When YTaO4 (P2/c) is measured, the optical gap is 5.1 eV (at an unstated temperature, from absorption and luminescence, on a powder). We ran GAM on Ru substituting for Ta in M'-YTaO4 (P2/c) (1 in 4) and found that its computed widest gap near the Fermi level is 0.857 eV and its computed gap between filled and empty levels is 0.857 eV.